Computed values

Cu2O (space group Pn-3m, no. 224); GGA-PBEsol (remark: doubtful); transverse elastic wave velocity in the polycrystal: 0.940 km s⁻¹
Ge3Si11 (space group R3m); GFN1-xTB (tight binding); transverse elastic wave velocity in the polycrystal: 3.965 km s⁻¹; ΘD (elastic): 466.1 K
ordered Cd0.5Zn0.5Se (space group P3m1, no. 156); r2SCAN meta-GGA; transverse elastic wave velocity in the polycrystal: 1.933 km s⁻¹; ΘD (elastic): 219.3 K
ordered CsGeCl1.5Br1.5 (space group Cm, no. 8); GGA-PBEsol; transverse elastic wave velocity in the polycrystal: 1.581 km s⁻¹; ΘD (elastic): 164.5 K
ZrWAlC (space group P3m1, no. 156), P3m1 chemical order, 33% hetero-pairs; SevenNet-l3i5 (machine-learned potential); transverse elastic wave velocity in the polycrystal: 2.548 km s⁻¹; ΘD (elastic): 343.3 K
rhodochrosite (MnCO3) (space group R-3c); GGA-PBE; transverse elastic wave velocity in the polycrystal: 3.361 km s⁻¹; ΘD (elastic): 511.2 K
ordered KTa0.5Nb0.5O3 (space group P4/mmm, no. 123); r2SCAN meta-GGA; transverse elastic wave velocity in the polycrystal: 4.726 km s⁻¹; ΘD (elastic): 667.2 K
6H-SiC, initialized in the P63mc phase; GFN1-xTB (tight binding); transverse elastic wave velocity in the polycrystal: 6.782 km s⁻¹; ΘD (elastic): 996.9 K; vs experimental value: Debye temperature = 1200 K (6H, 300 K); SiC (phase not stated): transverse speed of sound = 7485 m/s (ceramic)
HfGeO4 (space group Pmmm, no. 47); GGA-PBE; transverse elastic wave velocity in the polycrystal: 3.650 km s⁻¹; ΘD (elastic): 538.1 K
CoCu (space group C2/m, no. 12), C2/m ordering; EAM (force field); transverse elastic wave velocity in the polycrystal: 2.615 km s⁻¹; ΘD (elastic): 386.0 K
LuGa3O6 (space group Cm, no. 8); GGA-PBEsol (remark: doubtful: it relaxed to a cell whose proportions differ from the given one's by over 8%); transverse elastic wave velocity in the polycrystal: 3.225 km s⁻¹; ΘD (elastic): 466.8 K
Ta2I (space group C2/m, no. 12); GGA-PBEsol; transverse elastic wave velocity in the polycrystal: 2.108 km s⁻¹; ΘD (elastic): 255.7 K
alpha-Ge; Tersoff (force field); transverse elastic wave velocity in the polycrystal: 3.300 km s⁻¹; ΘD (elastic): 383.3 K; vs experimental value: transverse speed of sound = 3.18 km/s (298 K, quasi-isotropic), Debye temperature = 370 K (diamond structure, approximate value)
Nb2VRe (space group P2/m, no. 10); GGA-PBEsol; transverse elastic wave velocity in the polycrystal: 2.734 km s⁻¹; ΘD (elastic): 366.4 K
cubic V3Si; GGA-PBEsol (remark: doubtful); transverse elastic wave velocity in the polycrystal: 2.366 km s⁻¹; ΘD (elastic): 344.1 K; vs experimental value: transverse speed of sound = 3.819 km/s (ultrasonic), Debye temperature = 330 K
HfSiN2O (space group P21, no. 4); r2SCAN meta-GGA; transverse elastic wave velocity in the polycrystal: 2.887 km s⁻¹; ΘD (elastic): 384.2 K
PdNi (space group Fd-3m, no. 227); EAM (force field); transverse elastic wave velocity in the polycrystal: 2.170 km s⁻¹; ΘD (elastic): 307.6 K
TaW (space group Cmmm, no. 65); rev-vdW-DF2; transverse elastic wave velocity in the polycrystal: 2.116 km s⁻¹; ΘD (elastic): 277.0 K
LuNbO4 (space group Cmmm, no. 65); GGA-PBE; transverse elastic wave velocity in the polycrystal: 3.452 km s⁻¹; ΘD (elastic): 486.6 K
ZrVMo2 (space group P2/m, no. 10); r2SCAN meta-GGA; transverse elastic wave velocity in the polycrystal: 2.375 km s⁻¹; ΘD (elastic): 314.2 K
ordered Sc0.4In0.4Ga0.2N (space group Cm, no. 8); GGA-PBEsol; transverse elastic wave velocity in the polycrystal: 3.992 km s⁻¹; ΘD (elastic): 587.6 K
TiVGe2 (space group Pmmm, no. 47); GGA-PBEsol; transverse elastic wave velocity in the polycrystal: 2.996 km s⁻¹; ΘD (elastic): 407.2 K
Mg2SnSe3 (space group Immm, no. 71); r2SCAN meta-GGA; transverse elastic wave velocity in the polycrystal: 2.656 km s⁻¹; ΘD (elastic): 308.7 K
ordered HgS0.5Se0.5 (space group Cc, no. 9); PET-OMat-S+D3(BJ) (machine-learned potential); transverse elastic wave velocity in the polycrystal: 1.296 km s⁻¹; ΘD (elastic): 143.9 K
SrSnS2 (space group P21/c); GGA-PBEsol; transverse elastic wave velocity in the polycrystal: 2.085 km s⁻¹; ΘD (elastic): 235.1 K
ordered Al0.5Ga0.5PSe4 (space group C2, no. 5); GGA-PBEsol; transverse elastic wave velocity in the polycrystal: 1.766 km s⁻¹; ΘD (elastic): 199.9 K
cubic InN; PBE+D3(BJ); transverse elastic wave velocity in the polycrystal: 2.751 km s⁻¹; ΘD (elastic): 365.8 K; vs experimental value: InN (wurtzite, P63mc): Debye temperature = 660 K (calorimetric, calorimetry)
In2GeSiO7 (space group C2/m, no. 12), C2/m chemical order, 100% hetero-pairs; MACE-MPA-0 (machine-learned potential); transverse elastic wave velocity in the polycrystal: 3.134 km s⁻¹; ΘD (elastic): 445.2 K
zinc-blende Si0.5Ge0.5; MACE-MPA-0 (machine-learned potential); transverse elastic wave velocity in the polycrystal: 3.337 km s⁻¹; ΘD (elastic): 395.9 K
Ti2VCN2 (space group C2, no. 5), C2 ordering; GFN1-xTB (tight binding); transverse elastic wave velocity in the polycrystal: 4.515 km s⁻¹; ΘD (elastic): 728.5 K
ZnIn2Se4 (space group Aem2); SevenNet-0+D3(BJ) (machine-learned potential); transverse elastic wave velocity in the polycrystal: 1.666 km s⁻¹; ΘD (elastic): 185.5 K
ordered AlSb0.5As0.5 (space group P-4m2, no. 115); PBE+D3(BJ); transverse elastic wave velocity in the polycrystal: 2.959 km s⁻¹; ΘD (elastic): 330.8 K